Within DFT-PBE, zinc-blende AlP (space group F-43m) (+3% biaxial strain in the (001) plane) is found to have a mean atomic volume of 21.5 A^3/atom.
hexagonal SnCu3 (space group P63/mmc, no. 194) was studied in DFT-PBE, where its mean atomic volume equals 15.1 A^3/atom. When SnCu3 (Cmcm) is measured, the volume is 14.27 Å³/atom (293 K, diffraction).
Within PET-OMAD-S (machine-learned potential), rock-salt ScN (space group Fm-3m, no. 225) (-1% uniaxial strain along [001]) is found to have a mean atomic volume of 11.1 A^3/atom. Measurements on unstrained ScN (Fm-3m) find a volume of 10.94 Å³/atom (diffraction).
Within DFT-PBEsol, trigonal Zn2BeS2Se (space group P3m1, no. 156) (+1.5% biaxial strain in the (0001) plane) is found to have a mean atomic volume of 19.0 A^3/atom.
cubic C (space group Fd-3m, no. 227) (+1% biaxial strain in the (001) plane) was studied in DFT-PBEsol, where its mean atomic volume equals 5.7 A^3/atom. Measurements on unstrained C (Fd-3m) find a volume of 5.67 Å³/atom (diffraction).
rock-salt MgSe was studied in DFT-PBEsol, where its mean atomic volume equals 20.2 A^3/atom.
rock-salt BaTe (space group Fm-3m) was studied in PET-OMat-S (machine-learned potential), where its mean atomic volume equals 44.6 A^3/atom. In the lab, BaTe (Fm-3m) shows a volume of 42.62 Å³/atom (diffraction).
L21 AlCu2Ti (at 16 GPa) was studied in DFT-r2SCAN, where its mean atomic volume equals 12.3 A^3/atom. Experimentally, AlCu2Ti (Fm-3m) at ambient pressure has a volume of 13.66 Å³/atom (diffraction).
Within DFT-PBE, cubic Mg2Si (space group Fm-3m, no. 225) is found to have a mean atomic volume of 21.5 A^3/atom. Measurements on it find a volume of 21.34 Å³/atom (diffraction).
marcasite-type OsSb2 was studied in PET-OMAD-S (machine-learned potential), where its mean atomic volume equals 21.2 A^3/atom. Measurements on OsSb2 (Pnnm) find a volume of 21.26 Å³/atom (diffraction).
Within AM05, cubic ReO3 is found to have a mean atomic volume of 13.1 A^3/atom. In the lab, it shows a volume of 13.02 Å³/atom (diffraction).
wurtzite GaP (space group P63mc, no. 186) was studied in DFT-PBEsol, where its mean atomic volume equals 20.1 A^3/atom. In the lab, GaP (F-43m) shows a volume of 20.24 Å³/atom (diffraction).
Within CHGNet 0.3.0 (machine-learned potential), hexagonal LiBC (space group P63/mmc, no. 194) (+0.5% uniaxial strain along [1-100]) is found to have a mean atomic volume of 7.8 A^3/atom.
hexagonal SiGe (space group P-6m2, no. 187) (+1.2% biaxial strain in the (0001) plane) was studied in GFN1-xTB (tight binding), where its mean atomic volume equals 23.6 A^3/atom.
wurtzite ZnS (+2.4% uniaxial strain along [0001]) was studied in DFT-PBE, where its mean atomic volume equals 20.5 A^3/atom. In the lab, unstrained ZnS (P63mc) shows a volume of 19.81 Å³/atom (diffraction).
Within DFT-r2SCAN, trigonal Sn2CuPd (space group P-3m1, no. 164) is found to have a mean atomic volume of 19.3 A^3/atom.